According to hybrid DFT (HSE06), sulvanite-type Cu3NbTe4 has an atomic volume of 27.3 Å3/atom.
At the r2SCANh level, Ag16Be7CrGe8S32 (I-4, tetragonal) shows an atomic volume of 20.0 Å3/atom.
According to r2SCAN+rVV10, SiAs4Se8 (F-43m, cubic) has an atomic volume of 25.0 Å3/atom.
At the DFT (r2SCAN) level, Sc2InTe (P63/mmc, hexagonal) shows an atomic volume of 25.5 Å3/atom.
At the DFT (r2SCAN) level, Mn6Co5Ge (Imm2, orthorhombic) shows an atomic volume of 12.0 Å3/atom.
According to DFT (r2SCAN), Ag7PbCr8Hf8S32 (Fmm2) has an atomic volume of 20.8 Å3/atom.
At the DFT (r2SCAN) level, Hf5N4 (I4/m, tetragonal) shows an atomic volume of 12.8 Å3/atom.
At the DFT (r2SCAN) level, Hf4Cd2O (C2/m) shows an atomic volume of 18.7 Å3/atom.
According to r2SCAN+rVV10, Tl4Sb (P4/mcc, tetragonal) has an atomic volume of 30.6 Å3/atom.
At the r2SCAN+rVV10 level, WB31N32 (C2, monoclinic) shows an atomic volume of 9.3 Å3/atom.
According to DFT (r2SCAN), Os7B3 (P63mc, hexagonal) has an atomic volume of 11.7 Å3/atom.
According to DFT (r2SCAN), Mn3Ru13 (Amm2, orthorhombic) has an atomic volume of 13.6 Å3/atom.
At the hybrid DFT (HSE06) level, Cu3TaTe4 (P-43m) shows an atomic volume of 27.4 Å3/atom.
According to r2SCAN+rVV10, CsNi2In9 (P6/mmm, hexagonal) has an atomic volume of 24.1 Å3/atom.
At the HSE06+D3 level, InGeSe3 (R-3, rhombohedral) shows an atomic volume of 24.1 Å3/atom.
Measurements on Ti2N (P42/mnm) find a volume of 12.37 Å³/atom (diffraction). At the DFT (r2SCAN) level, ε-Ti2N (P42/mnm) shows an atomic volume of 12.3 Å3/atom.
Experimentally, BiTa7O19 (P-6c2) has a volume of 12.43 Å³/atom (diffraction). At the hybrid DFT (HSE06) level, BiTa7O19 (P-6c2, hexagonal) shows an atomic volume of 12.4 Å3/atom.
At the DFT (r2SCAN) level, W5Mo7 (P2/m, monoclinic) shows an atomic volume of 15.8 Å3/atom.
According to r2SCAN+rVV10, Tl2Te5O13 (P-1, triclinic) has an atomic volume of 14.9 Å3/atom.
According to DFT (r2SCAN), In3SbS2 (Immm, orthorhombic) has an atomic volume of 24.5 Å3/atom.
At the rev-vdW-DF2 level, Bi2InTe4 (R-3m, rhombohedral) shows an atomic volume of 33.4 Å3/atom.
Experimentally, CrP3O9 (P21/c) has a volume of 14.56 Å³/atom (diffraction). According to r2SCAN+U, CrP3O9 (P21/c, monoclinic) has an atomic volume of 14.7 Å3/atom.
At the DFT (r2SCAN) level, YHgIn (P63mc, hexagonal) shows an atomic volume of 24.8 Å3/atom.
At the DFT-PBEsol level, Nb3AlC2 (P63/mmc, hexagonal) shows an atomic volume of 13.2 Å3/atom.